DFT results

formula, space group, system, measured, functional, remark, highest zone-center phonon [cm⁻¹]
Sr5Te3SSe, Cm, -, -, SevenNet-0 (machine-learned potential), without LO-TO splitting, 179
hexagonal MnIn, #191, -, -, PET-OMat-S (machine-learned potential), without LO-TO splitting, 210
orthorhombic In₃Al₂P₃As₂, #44, +2% (001) biaxial strain, -, HSE06 hybrid DFT, without LO-TO splitting, 406
wurtzite SiGe, P63mc, at 4 GPa, "Si0.5Ge0.5 (diamond-type random alloy, Fd-3m): highest zone-centre phonon 490 cm⁻¹ (film, 300 K, Raman scattering)", DFT (PBEsol), without LO-TO splitting, 423